DFT-r2SCAN gives Cu3Sn in I4/mmm a volume of 14.0 Å³ per atom. Experiment gives Cu3Sn (Cmcm) a volume of 14.27 Å³/atom (293 K, diffraction).

PET-OMat-S (machine-learned potential) gives rock-salt MnSe (remark: not the ground state) a volume of 19.9 Å³ per atom. In the lab, it shows a volume of 20.66 Å³/atom (diffraction).

r2SCAN+D3(BJ) predicts that CdO in Fm-3m, no. 225 has a volume of 13.0 Å³ per atom. In experiments on it, the volume is 12.94 Å³/atom (diffraction).

r2SCAN+rVV10 gives MgZnS2 in P3m1, no. 156 (3 + 3 superlattice) a volume of 20.9 Å³ per atom.

MACE-MPA-0 (machine-learned potential) predicts that NbTaCo3Ag in R3m has a volume of 14.0 Å³ per atom.

DFT-r2SCAN predicts that BaTaO3 in Pm-3m has a volume of 13.7 Å³ per atom.

SOGGA predicts that Ti4ZnGaN2 in P-6m2, no. 187 (1 + 1 superlattice) has a volume of 12.6 Å³ per atom.

DFT-HSE06 gives MgZnC3 in P2/c, no. 13 (2 + 2 superlattice) a volume of 12.4 Å³ per atom.

MACE-MPA-0 (machine-learned potential) predicts that Fe2CoPdNi4 in P4/mmm (1 + 1 superlattice) has a volume of 11.9 Å³ per atom.

PET-MAD-S 1.6+D3(BJ) (machine-learned potential) gives ZrTiCl4Br4 in P2, no. 3 (1 + 1 superlattice) a volume of 28.7 Å³ per atom.

HSE06+D3 predicts that Ga2Bi2SeS in P2/m, no. 10 (2 + 2 superlattice) has a volume of 28.6 Å³ per atom.

PET-MAD-S 1.6 (machine-learned potential) gives Mo4AlRuN2 in P-6m2, no. 187 (2 + 2 superlattice) a volume of 12.5 Å³ per atom.

DFT-r2SCAN gives SrCoPdGa in Pmm2, no. 25 (1 + 1 superlattice) a volume of 21.3 Å³ per atom.

PET-MAD-S 1.6 (machine-learned potential) gives Ta2Te2Se3S3 in C2, no. 5 (2 + 2 superlattice) a volume of 24.1 Å³ per atom.

DFT-PBEsol predicts that MoWIr2Co4 in Amm2, no. 38 (1 + 1 superlattice) has a volume of 12.3 Å³ per atom.

HSEsol gives Mo2C in P-3m1, no. 164 a volume of 12.1 Å³ per atom.

DFT-PBEsol predicts that TiTaRe2Mo2 in Imm2, no. 44 (1 + 1 superlattice) has a volume of 16.3 Å³ per atom.

DFT-PBEsol gives Sc4ZrTiO2 in P-3m1 (2 + 2 superlattice) a volume of 16.1 Å³ per atom.

DFT-r2SCAN gives Co2Cu2NiAg in Amm2, no. 38 (1 + 1 superlattice) (remark: doubtful: it relaxed to a cell whose proportions differ from the given one's by over 8%) a volume of 12.4 Å³ per atom.

PET-MAD-S 1.6 (machine-learned potential) predicts that Rh2AlGa in Fm-3m (1 + 1 superlattice) has a volume of 13.3 Å³ per atom.

DFT-HSE06 gives SrCaGe2O6 in P4/mmm, no. 123 (1 + 1 superlattice) a volume of 10.7 Å³ per atom.

PET-MAD-S 1.6 (machine-learned potential) gives Pb2Sn4S4TeSe in Cm, no. 8 (2 + 2 superlattice) a volume of 29.4 Å³ per atom.

SevenNet-0 (machine-learned potential) gives Sc6SiGeS4 in Pmmm (1 + 1 superlattice) a volume of 18.9 Å³ per atom.

DFT-r2SCAN predicts that Pd2AlCu in Pmma, no. 51 (2 + 2 superlattice) has a volume of 13.6 Å³ per atom.